ordered Ta0.5Nb1.5C (space group Pmn2_1, #31), (100) surface plane, t_film = 4.6 Å
functional: r²SCAN
surface formation energy: 3.20 J/m²

CaYAgS3 (space group P2_1/m, #11), (100) surface plane, t_film = 7.3 Å
functional: r²SCAN
EA: 4.00 eV

HfTiSi (space group P-62m, #189)
functional: HSE06
calculated band gap: 0.00 eV

lithium niobate-type zinc metagermanate, As_Ge defect, site fraction 1/8
functional: PBEsol+D3(BJ)
total spin magnetic moment of the cell: 0.925 μ_B
maximum local spin moment: 0.201 μ_B

ordered In0.25Al0.75N (space group Pm, #6), C_N defect (site 4 of 4), x_C = 12.5%
functional: r²SCAN
a-axis lattice constant: 5.264 Å
lattice parameter b: 3.154 Å
cell parameter along the c axis: 5.669 Å
doped-site bond distance d_avg, averaged over the 4 nearest neighbours: 2.015 Å
change in cell volume per atom: 1.519 %

Ta3W5 (space group P4/mmm), (110) surface, 9.0 Å film
functional: HISS
remark: doubtful: it includes the strain energy of another functional's geometry
surface formation energy: 3.63 J/m²

LaCuO2 (space group P6_3/mmc, #194), Lu_La defect, site fraction 1/8
functional: HSE06
a-axis lattice constant: 3.785 Å
cell parameter along the c axis: 11.40 Å
doped-site bond distance d_avg, averaged over the 6 nearest neighbours: 2.298 Å
change in cell volume per atom: -2.260 %

strontium orthostannate (space group P4_2/ncm, #138), S_O defect (site 2 of 3), site fraction 1/16
functional: HSE06
calculated largest gap near E_F: 3.559 eV
calculated HOMO-LUMO energy gap ΔE_HL: 3.559 eV
expt.: undoped Sr2SnO4 (Cmce): optical gap 4.6 eV (roughly, at an unstated temperature, by optical absorption)